PET-MAD-S 1.6 (machine-learned potential) run on AuLi4 (I4/mmm), at the lattice parameters of AuMg4 (remark: doubtful: it relaxed to a cell whose proportions differ from the given one's by over 8%; without LO-TO splitting) finished: highest-frequency Γ mode without LO–TO splitting = 382 1/cm
PBEsol run on PbSiS4 (I-4) (remark: doubtful) finished: static k value = 13.7
r²SCAN run on Au3NbSeS2Te (Cm) finished: computed VBM–CBM gap = 0.88 eV
r2SCAN+SOC run on VAlB (Cmcm) finished: average volume per atom = 10.8 Å3/atom
PET-MAD-S 1.6 (machine-learned potential) run on ScInN2 (Pmn21) finished: bulk modulus K = 136 GPa
MS1 run on Nb4Pt (Fmmm) finished: density of electronic states g(E) within roughly 0.4 eV on either side of the Fermi level = 0.961 states/eV per atom
HSE06 run on pyrite-type ZnO2, +2% (001) biaxial strain finished: density ρ = 5.426 g/cm³, avg. NN distance rNN = 1.662 Å, minimum distance from O to its nearest neighbors = 1.455 Å, maximum distance from O to its first-shell neighbors = 1.455 Å, out-of-plane strain ε⊥ for the (001) orientation = -1.740 % [experiment: unstrained ZnO2 (Pa-3): density 5.5 g/cm³]
PBEsol run on B1 CsF, +0.75% (001) biaxial strain (remark: without LO-TO splitting) finished: highest-frequency Γ mode without LO–TO splitting = 120 1/cm [experiment: CsF (Fm-3m): highest zone-centre phonon 127 cm⁻¹ (film, far-infrared transmission)]
HSE06 run on RuPtAgAl (F-43m) finished: lowest optical phonon frequency at Γ (imaginary shown as negative) = 143.3 1/cm
HISS run on Cd4Cu4As3P (I4mm) finished: density of electronic states g(E) within roughly 0.4 eV on either side of the Fermi level = 0.174 states/eV per atom
HSE06 run on Ag2InGaGeO6 (C2) finished: average bond length from In to its 6 closest atoms = 2.156 Å, average bond length from Ga to its 6 closest atoms = 2.014 Å
r²SCAN run on WV (Fd-3m) (remark: doubtful) finished: ⟨vF⟩ = 5.055 10⁵ m/s
r2SCAN+D3(BJ)-ATM run on BaZrO3 (I4/mcm) finished: static k value = 50.1 [experiment: BaZrO3 (Pm-3m): static permittivity 43 (ceramic, at 1 MHz)]
PBEsol run on SrAl2Se4 (I422) finished: static k value = 10.5
PBEsol run on ScAl3N4 (P3m1) finished: average volume per atom = 11.3 Å3/atom
HSE06+D3(BJ) run on Pt3SO5 (R3) finished: enthalpy of formation = -0.35 eV atom⁻¹